First-principles data

MoRuCo2 in I4/mmm by SevenNet-0 (machine-learned potential) (remark: doubtful: it relaxed to a cell whose proportions differ from the given one's by over 8%; without LO-TO splitting) => top optical phonon 184 cm-1
Nb4Mo3Ru in Pmmm by PET-OMat-S (machine-learned potential) (remark: without LO-TO splitting) => top optical phonon 249 cm-1
CoNi5 in Amm2 by EAM (force field) (remark: without LO-TO splitting) => top optical phonon 311 cm-1
Ni5PbGe in P4/mmm by MACE-MPA-0 (machine-learned potential) (remark: without LO-TO splitting) => top optical phonon 273 cm-1
Ni2GeS4 in Fd-3m by DFT-LDA (remark: without LO-TO splitting) => top optical phonon 359 cm-1
CsBe4Sb3 in P4/mmm by GGA-PBEsol (remark: without LO-TO splitting) => top optical phonon 474 cm-1
SrAg2Te2 in P-3m1 by HISS (remark: without LO-TO splitting) => top optical phonon 128 cm-1
La2Pt2In in P4/mbm by r²SCAN (remark: without LO-TO splitting) => top optical phonon 152 cm-1
TaRuCo2 in P4/mmm, +2.4% uniaxial strain along [100] by GGA-PBEsol (remark: without LO-TO splitting) => top optical phonon 240 cm-1
Ru2PtNiAl4 in P4mm by MACE-MPA-0 (machine-learned potential) (remark: without LO-TO splitting) => top optical phonon 356 cm-1
TaAg5Zn4 in P4/mmm by GGA-PBEsol (remark: without LO-TO splitting) => top optical phonon 182 cm-1
Sr2Ir in C2/m by DFT-LDA (remark: without LO-TO splitting) => top optical phonon 158 cm-1
Rb2K2ZnBi2 in R-3m by PET-OMat-S (machine-learned potential) (remark: without LO-TO splitting) => top optical phonon 237 cm-1
PbCuTiH6 in F-43m by PET-OMat-S (machine-learned potential) (remark: without LO-TO splitting) => top optical phonon 1421 cm-1
Nb4Ni in Fmmm by SevenNet-0 (machine-learned potential) (remark: without LO-TO splitting) => top optical phonon 186 cm-1
Sc4Sb2GeP in P-3m1 by GGA-PBEsol (remark: without LO-TO splitting) => top optical phonon 314 cm-1
LiTiIrSn in F-43m by DFT-LDA (remark: without LO-TO splitting) => top optical phonon 413 cm-1
AlSiO3 in P-31m by GGA-PBEsol (remark: without LO-TO splitting) => top optical phonon 906 cm-1
SrNi2Pb2 in I4/mmm by GGA-PBEsol (remark: without LO-TO splitting) => top optical phonon 203 cm-1
La2AgSi in Fm-3m by SG4 (remark: without LO-TO splitting) => top optical phonon 193 cm-1
WCoNi6 in P4/mmm by EAM (force field) (remark: without LO-TO splitting) => top optical phonon 315 cm-1
Ni7AuAl4 in Pm by MACE-MPA-0 (machine-learned potential) (remark: without LO-TO splitting) => top optical phonon 338 cm-1
orthoenstatite-type MgGeO3, -1.5% biaxial strain in the (001) plane by rigid-ion Morse (force field) (remark: without LO-TO splitting) => top optical phonon 1036 cm-1; vs expt.: unstrained MgGeO3 (Pbca): highest zone-centre phonon = 903 cm⁻¹ (powder, micro-Raman spectroscopy)
BiAsS4 in I-4 by GGA-PBEsol (remark: without LO-TO splitting) => top optical phonon 387 cm-1
In8P7Sb in P-4m2 by PET-OMAD-S (machine-learned potential) (remark: without LO-TO splitting) => top optical phonon 327 cm-1
Ir7Pd2 in P-62m by PET-OMat-S (machine-learned potential) (remark: without LO-TO splitting) => top optical phonon 213 cm-1
NbPt2 in Fd-3m by PET-OMat-S (machine-learned potential) (remark: without LO-TO splitting) => top optical phonon 288 cm-1
AuNi2InSb in P3m1 by PET-OMat-S (machine-learned potential) (remark: without LO-TO splitting) => top optical phonon 216 cm-1
CdHgSTe in P3m1, +0.5% biaxial strain in the (11-20) plane by GGA-PBEsol (remark: without LO-TO splitting) => top optical phonon 239 cm-1
Cu2ZnZrSe4 in I-42m by vdW-DF-cx (remark: without LO-TO splitting) => top optical phonon 264 cm-1
CsIF2 in P63/mmc by BLYP (remark: without LO-TO splitting) => top optical phonon 431 cm-1
ZrFeCoIn in F-43m by GGA-PBEsol (remark: without LO-TO splitting) => top optical phonon 228 cm-1